formula, space group, system, functional, remark, result, experiment
CaFe7O12, Im-3, -, hybrid DFT (HSE06), "not the ground state; doubtful: the run may have ended in a false, metastable or unconverged electronic or spin state", net magnetic moment μ 0.70 Bohr magnetons per atom, -
TiTa2Fe3, No. 123, -, DFT (LDA), without LO-TO splitting, maximum zone-center phonon frequency (no LO-TO splitting) 284 1/cm, -
TaVW2, No. 225, -, DFT (r2SCAN), -, calculated bandgap 0.00 eV, -
MoFe2Pt3, P4/mmm, -, DFT-PBEsol, -, heat of formation -0.24 eV per atom, -
BaSrCaPbSe4, No. 1, -, hybrid DFT (HSE06), -, heat of formation -1.82 eV per atom, -
Cu4Zn2SnGeSe8, No. 5, P = 1.5 GPa, PET-OMAD-S (machine-learned potential), -, volume 21.5 A^3/atom, -
C14 Laves phase TaCo2, -, -, DFT (r2SCAN), -, volume 12.3 A^3/atom, TaCo2 (Fd-3m): volume 12.59 Å³/atom (diffraction)
Gd2S2Te, No. 139, -, hybrid DFT (HSE06), -, net magnetic moment μ 2.80 Bohr magnetons per atom, -
C4H4GaI3N2, P-1, at 4 GPa, rVV10, without LO-TO splitting, maximum zone-center phonon frequency (no LO-TO splitting) 3133 1/cm, -
BaAgPTe4, No. 82, -, DFT-PBEsol, doubtful: it relaxed to a cell whose proportions differ from the given one's by over 8%; without LO-TO splitting, maximum zone-center phonon frequency (no LO-TO splitting) 336 1/cm, -
C10H14MgN4O8, No. 2, -, HSE06+D3, -, longest H–neighbour distance in the first coordination sphere 1.084 angstrom, -
NaMnPO5, No. 2, -, DFT (r2SCAN), -, volume 10.3 A^3/atom, -
mu-Nb6Co7, -, uniaxial strain ∥ [0001]: +1%, DFT-PBEsol, -, mean lateral strain ε_lat -0.303 %, -
InAl3BAs5, Cm, -, MACE-MPA-0 (machine-learned potential), -, "shear modulus (VRH average) 31.19 GPa; Young's modulus (Voigt–Reuss–Hill average) 81.88 GPa; Poisson's ratio (Hill) 0.313; empirical Vickers hardness estimate 4.709 GPa; speed of sound (longitudinal, polycrystalline) 5.165 km/s; polycrystalline transverse sound velocity 2.697 km/s", -
BaSeP2O8, No. 12, (001) plane strained biaxially by -3%, hybrid DFT (HSE06), -, volume 13.4 A^3/atom, -
TeAs2, No. 164, uniaxial strain ∥ [1-100]: +1.5%, r2SCAN+D3(BJ), -, cell parameter a 3.958 angstrom; lattice parameter c 16.59 angstrom; density ρ 6.201 g/cm³; mean nearest-neighbour (NN) spacing 2.712 angstrom; shortest As–neighbor distance in the first coordination shell 2.573 angstrom; longest As–neighbour distance in the first coordination sphere 2.963 angstrom, -
Ba2PbS3, No. 164, ordered P3m1 structure with 17% unlike-atom pairs, hybrid DFT (HSE06), -, volume 30.6 A^3/atom, -
V2Pd3Au3, Fmmm, -, WC, -, mean density of states in a window of roughly ±0.2 eV centred on EF 1.203 states/eV per atom; electron spin polarization in an energy window around EF 93.63 %; maximum site-projected spin moment 2.181 μB, -
Ca2SeF2, No. 164, lattice parameters set to Ca2SF2 values, DSH, -, calculated minimum direct band gap 5.205 eV, -
InGaAs2, No. 156, lattice parameters set to InGaP2 values, DFT (r2SCAN), -, lowest ω_opt(Γ) (< 0 if imaginary) 37.05 1/cm, -
CsCl-type CoFe, -, -, HSEsol, -, net magnetic moment μ 2.47 Bohr magnetons per atom, "saturation moment per atom 2.35 μB (CuZn type, 0 K, ordered state)"
Sb2AsS2, C2/m, +1.5% biaxial strain in the (001) plane, r2SCAN+D3(BJ), -, volume 24.9 A^3/atom, unstrained Sb2AsS2 (C2/m): volume 24.04 Å³/atom (diffraction)
BiSbSe3, No. 11, -, evGW@r2SCAN, -, calculated bandgap 0.86 eV, -
IrSe2, Pa-3, -, revTPSS, -, calculated bandgap 0.00 eV, "IrSe2 (Pnma): optical gap 1.0 eV (298 K, approximate)"
Sn7Si2C3, P3m1, at 6 GPa, LAK, -, calculated bandgap 0.00 eV, -
In4GaAlN3As3, No. 8, P = 5 GPa, DFT-PBEsol, -, volume 18.3 A^3/atom, -
Ta3Mo4, No. 160, -, vdW-DF3-opt1, doubtful: it includes the strain energy of another functional's geometry, heat of formation -0.13 eV per atom, -
SiC, No. 115, -, optB86b-vdW, -, mean density of states in a window of roughly ±0.2 eV centred on EF 0.244 states/eV per atom, -
In2PSb, P3m1, -, PET-MAD-S 1.6 (machine-learned potential), -, lowest ω_opt(Γ) (< 0 if imaginary) 20.12 1/cm, -
Sc2Cu2Ga, No. 127, uniaxial strain ∥ [110]: +2.4%, DFT (r2SCAN), -, mean lateral strain ε_lat -0.770 %, -
Al5As4Sb, No. 82, "uniaxial strain ∥ [001]: +2.25%, transverse dimensions constant", DD-r2SCANH, -, calculated minimum direct band gap 2.456 eV, -
Ba2ZrTiO6, No. 123, -, SCAN, doubtful, CBM effective mass 0.74 m_0, -